Simulation summary

Task: estimate the HSEsol result for a monoclinic Al$_{2}$CuPt$_{2}$Ti(110) slab (space group #10) (thickness t = 7.5 Å).
Answer: calculated band gap 0.00 eV

Task: estimate the r2SCAN result for orthorhombic Cu$_{2}$GeSe$_{3}$ (space group #36).
Answer: calculated band gap 0.15 eV
In the lab, Cu2GeSe3 (Imm2) shows a band gap of 0.78 eV.

Task: estimate the HSE03 result for an orthorhombic PtTa$_{8}$(001) slab (space group #69) (thickness t = 6.8 Å).
Answer: calculated band gap 0.00 eV

Q: What does vdW-DF3-opt1 give for the (100) surface of AlAsO4 (space group Cmmm) (12.0 Å film)?
A: The calculated band gap is 0.00 eV.

Task: estimate the HSE06 result for a tetragonal AlZn$_{2}$BaGe(100) slab (space group #107) (thickness t = 13.3 Å).
Answer: calculated band gap 0.00 eV

Q: What does HSE03 give for an orthorhombic GaIrY(001) slab (space group #62) (thickness t = 15.4 Å)?
A: The calculated band gap is 0.00 eV.

Task: estimate the HSE06 result for hexagonal GaV$_{4}$GeC$_{2}$ (space group #187).
Answer: calculated band gap 0.00 eV

Task: estimate the HSE06+D3 result for a nanosheet of monoclinic Bi$_{5}$SbSe$_{2}$Te$_{7}$ (space group #8) (number of layers: 2).
Answer: calculated band gap 0.89 eV

Q: What does PBEsol give for monoclinic YSc$_{3}$GeBiTe$_{2}$ (space group #6)?
A: The calculated band gap is 0.00 eV.

Q: What does HSE06 give for a monoclinic Al$_{2}$Si$_{2}$O$_{7}$(010) slab (space group #14) (thickness t = 14.0 Å)?
A: The calculated band gap is 6.10 eV.

Task: estimate the r2SCAN result for a tetragonal ZnAgMg$_{2}$Ba(100) slab (space group #107) (thickness t = 6.8 Å).
Answer: calculated band gap 0.00 eV

Q: What does r2SCAN give for monoclinic Zr$_{6}$CN$_{4}$O (space group #5)?
A: The calculated band gap is 0.00 eV.